PBE+D3(BJ) gives rhombohedral TiPS3 (space group R-3) (-1% biaxial strain in the (0001) plane) a volume of 18 Å³/atom. MACE-MPA-0 (machine-learned potential) gives L11 CuNi (space group R-3m) a volume of 11 Å³/atom. GGA-PBE predicts that tetragonal Ta2CoC2 (space group P4/mnc) has a volume of 11 Å³/atom. r2SCAN meta-GGA predicts that trigonal MgZnSSe (space group P3m1) (at 3 GPa) has a volume of 22 Å³/atom. Measurements on Li2SiO3 (Cmc21) find a volume of 9.83 Å³/atom (298 K, diffraction). GGA-PBEsol gives orthorhombic Li2SiO3 (lithium metasilicate) (space group Cmc21) a volume of 10 Å³/atom. Measurements on TiB2 (P6/mmm) at ambient pressure find a volume of 8.59 Å³/atom (diffraction). GGA-PBE gives AlB2-type titanium diboride (at 4 GPa) a volume of 8 Å³/atom. GGA-PBE gives cubic Pb2ZrFeO6 (space group Fm-3m) (remark: doubtful) a volume of 13 Å³/atom. PET-OMat-S (machine-learned potential) predicts that monoclinic Bi2Sb2S3Te3 (space group Cm) (remark: doubtful: it relaxed to a cell whose proportions differ from the given one's by over 8%) has a volume of 33 Å³/atom. GGA-PBE predicts that tetragonal In2AsSb (space group P-4m2) has a volume of 33 Å³/atom. GGA-PBEsol gives trigonal TaSi2C3 (space group P3m1) (-0.5% biaxial strain in the (0001) plane) a volume of 11 Å³/atom. PET-OMat-S (machine-learned potential) gives tetragonal Mg3Zn2O5 (space group I4/mmm) (at 10 GPa) a volume of 9 Å³/atom. GGA-PBE predicts that Zr9Co7In14 (space group Fm-3m) has a volume of 20 Å³/atom. MACE-MPA-0+D3(BJ) (machine-learned potential) predicts that monoclinic BiSb3Se2Te3S (space group Cm) has a volume of 29 Å³/atom. DFT-LDA gives trigonal CdZnTe2 (space group P3m1) a volume of 30 Å³/atom. When unstrained AlSb (F-43m) is measured, the volume is 28.86 Å³/atom (diffraction). GGA-PBE predicts that wurtzite AlSb (space group P63mc) (-0.5% biaxial strain in the (11-20) plane) has a volume of 30 Å³/atom. GGA-PBEsol predicts that trigonal MgCd2O3 (space group P-3m1) (+1% biaxial strain in the (0001) plane) has a volume of 12 Å³/atom. PET-OMAD-S (machine-learned potential) predicts that triclinic SnGeSi2O8 (space group P1) (+2.4% biaxial strain in the (001) plane) has a volume of 16 Å³/atom. PET-OMat-S (machine-learned potential) gives HfMg (space group P-6m2) a volume of 22 Å³/atom. GGA-PBEsol gives orthorhombic CoNiGeSi (space group Pmc21) (+1.5% uniaxial strain along [010]) a volume of 12 Å³/atom. revPBE gives Pb3Si3N8 (space group R-3m) a volume of 12 Å³/atom. PBE+D4 gives rhombohedral Sr2NH (strontium nitride hydride) (space group R-3m) a volume of 20 Å³/atom. Experimentally, CdInGaS4 (P3m1) has a volume of 24.13 Å³/atom (diffraction). MACE-MPA-0 (machine-learned potential) predicts that orthorhombic CdInGaS4 (space group P222) has a volume of 25 Å³/atom. r2SCAN meta-GGA predicts that tetragonal GaGeSbTe4 (space group I-4m2) has a volume of 30 Å³/atom. GGA-PBEsol predicts that monoclinic Ta3NbO10 (space group Pm) has a volume of 14 Å³/atom.